DFT results

crystal	space group	case	method	remark	result	observed
β-Cu2P2O7	C2/m	-	PBEsol+D3(BJ)	-	DOS within ~0.4 eV of EF 0.204 states/eV per atom; spin polarisation of the electronic states near the Fermi level -8.89 %; maximum atom-resolved spin moment 0.575 μB	-
Ge₂TiO₆	P-3m1	cell parameters taken from Hf₂TiO₆	DFT (PBEsol)	-	mean nearest-neighbour distance 2.114 angstrom; average distance from the Ge site to its 8 nearest neighbors 2.137 angstrom	-
Ca2SnGeF8	P4mm	at 2 GPa	r2SCAN+rVV10	-	lattice parameter a 4.088 angstrom; cell length c 9.425 angstrom; mass per unit volume 4.464 g/cm3; mean nearest-neighbour distance 2.146 angstrom; minimum first-shell distance around Sn 2.104 angstrom; longest Sn–neighbour distance in the first coordination sphere 2.192 angstrom	-
AlBiO₃	R-3	under biaxial strain of -1.2% in the (0001) plane	HSE06@PBE	-	calculated bandgap 4.06 eV	-
MoSSe	-	free-standing 2D crystal, ε_biax = +6% in plane	HSE06@PBE	doubtful	conduction band minimum below the vacuum level 4.43 eV	-
CuPF4	R-3m	-	DFT (PBE)	-	volume 12.9 A^3/atom	-
ScZn₂Ge	P4/mmm	-	SevenNet-0 (machine-learned potential)	-	E_form -0.45 eV atom⁻¹	-
Tl₂TeCl₆	Fm-3m	uniaxial strain ∥ [001]: +1%	DFT (PBE)	-	calculated bandgap 2.20 eV	-
NbN	Fm-3m	-	DFT (PBEsol)	doubtful	DOS within ~0.2 eV of EF 0.449 states/eV per atom	-
PbCl₂	Fm-3m	-	SevenNet-0 (machine-learned potential)	-	bulk elastic modulus 33 GPa	PbCl2 (Pnma): bulk modulus = 34 GPa (powder, high-pressure XRD equation of state)
Fe₂Co₃Ni₃	P4mm	uniaxial strain ∥ [001]: +1%	MACE-MPA-0 (machine-learned potential)	-	strain energy Es 0.463 meV/atom; applied uniaxial stress (σ > 0 for tension) 1.355 GPa	-
InGaTe2	I4/mcm	-	DFT (PBE)	-	volume 30.9 A^3/atom	-
LaAu3InAl	P2/m	-	DFT (PBE)	-	volume 21.6 A^3/atom	-
Ge₃Si₃N₈	Pm	under biaxial strain of +2.25% in the (001) plane	DFT (PBEsol)	-	half-trace of the in-plane stress tensor (compression negative) 8.627 GPa	-
MoTiNiAl₆	P2	under 7.5 GPa pressure	DFT-LDA	-	DOS within ~0.2 eV of EF 0.581 states/eV per atom	-
hcp Ru	-	+2.25% biaxial strain parallel to (0001), zero out-of-plane strain	GFN1-xTB (tight binding)	without LO-TO splitting	ω_max(Γ) 178 1/cm	-
Al₄P₃As	Cm	-	DFT (PBE)	-	lowest optical phonon frequency at Γ (imaginary shown as negative) 91.41 1/cm; orientationally averaged electronic relative permittivity εr,∞ 8.469; orientationally averaged refractive index in the long-wavelength limit 2.910	-
Sb₃GaSe₄Te₂	-	free-standing 2D crystal, ε_biax = +0.5% in plane	DFT (PBE)	-	mean nearest-neighbour distance 2.688 angstrom; thickness excluding van der Waals radii 8.003 angstrom; minimum first-shell distance around Ga 2.432 angstrom; longest Ga–neighbour distance in the first coordination sphere 2.553 angstrom	-
MgGeO₃	C2/m	-	DFT (PBEsol)	-	E_form -2.25 eV atom⁻¹	MgGeO3 (phase not stated): formation enthalpy = -1208.3 kJ/mol, or -2.5046 eV/atom (298 K)
Hf₃V₂N₅	R-3m	uniaxial strain ∥ [0001]: +1%	DFT (PBE)	-	strain energy Es 1.127 meV/atom; applied uniaxial stress (σ > 0 for tension) 2.734 GPa	-
Cs2LiScCl6	R-3m	-	SevenNet-l3i5 (machine-learned potential)	-	volume 29.0 A^3/atom	volume = 27.66 Å³/atom (diffraction)
Ba2FeTeO6	Fm-3m	-	DFT (PBEsol)	-	mass per unit volume 6.749 g/cm3; mean nearest-neighbour distance 2.207 angstrom; lattice parameter a 8.170 angstrom; average distance from the Ba site to its 12 nearest neighbors 2.888 angstrom	-
cubic antiperovskite Ca₃SnO	-	under biaxial strain of +1.5% in the (001) plane	MACE-MPA-0+D3(BJ) (machine-learned potential)	-	strain energy Es 3.617 meV/atom; half-trace of the in-plane stress tensor (compression negative) 1.706 GPa	-
fcc Ca	Fm-3m	-	PET-MAD-S 1.6 (machine-learned potential)	-	arithmetic mean of the Voigt and Reuss shear moduli 10.81 GPa; E_Hill 26.94 GPa; C11 23.94 GPa; C12 14.57 GPa; C44 18.72 GPa; Poisson's ratio (Hill) 0.246	shear modulus = 7.4 GPa (fcc), Young's modulus = 21 GPa (fcc), C11 = 22.8 GPa (single crystal), C12 = 18.22 GPa (inelastic neutron scattering), C44 = 16.3 GPa (fcc, single crystal, 295 K), Poisson's ratio = 0.31 (polycrystal, 295 K)